C$_2$Si [No. 156], (11$\bar{2}$0) face, thickness t = 5.9 Å by WC → theoretical band gap 0.38 eV
wurtzite SZn, (10$\bar{1}$0) face, thickness t = 10.0 Å by GGA-PBE → theoretical band gap 2.24 eV [observed: bulk SZn (2H, P63mc): band gap 3.91 eV (2 K, gap at Gamma)]
AgInS$_2$ [No. 166], (11$\bar{2}$0) face, thickness t = 5.7 Å by LDA (remark: doubtful: so small a gap may close between the k-points) → theoretical band gap 0.02 eV [observed: bulk AgInS2 (chalcopyrite, I-42d): band gap 1.87 eV (300 K)]
GeBiSbTe4 [P21/m], sheet, 1 layer by HSE06@PBE → theoretical band gap 1.22 eV [observed: bulk GeBiSbTe4 (trigonal, R-3m): band gap 0.2 eV]
HfZrO4 [I41/a] by PBE+rVV10L → theoretical band gap 4.33 eV
BiSb3S2Te4 [Cm] by HSE06@PBE → theoretical band gap 0.69 eV
rock salt AgCl by B3LYP → theoretical band gap 2.77 eV [observed: band gap 3.2 eV (rock-salt, 300 K, indirect)]
β-I$_2$Pt, (001) face, thickness t = 6.7 Å by HSE06@PBE → theoretical band gap 0.86 eV
β-BeO, (100) face, thickness t = 11.5 Å by GGA-PBEsol → theoretical band gap 5.88 eV [observed: bulk BeO (wurtzite, P63mc): band gap 10.6 eV]
C [No. 227], (111) face, H-terminated 14.4 Å slab by LDA → theoretical band gap 2.77 eV [observed: bulk C (diamond, Fd-3m): band gap 5.5 eV (298 K)]
AlBN$_2$, slab cut parallel to the (11$\bar{2}$0) plane, film thickness ~9 Å, {110}-oriented with respect to the parent cubic axes, As in place of the outermost N by GGA-PBE → theoretical band gap 1.50 eV
PbSn4Se5 [I4/mmm], (100) surface, 4.3 Å film by LDA → theoretical band gap 1.13 eV
ordered Si$_{0.5}$Ge$_{0.5}$ [No. 51], (100) face, H-terminated 4.0 Å slab by HSE06@PBE → theoretical band gap 2.84 eV [observed: Si0.5Ge0.5 (alloy, amorphous): optical gap 1.45 eV (film, hydrogenated a-Si,Ge:H, about 50 at.% Ge, glow discharge, Tauc plot)]
CoFe [No. 65], (100) face, thickness t = 5.6 Å by WC → theoretical band gap 0.00 eV [observed: bulk CoFe (phase not stated): band gap 0 eV (metallic, no gap)]
niobium molybdenum rhenium sulfide (Nb2MoReS8) [Pmm2] by rev-vdW-DF2 → theoretical band gap 0.00 eV
Ag$_4$BaO$_4$Sr [No. 119] by HSE06@PBE → theoretical band gap 2.85 eV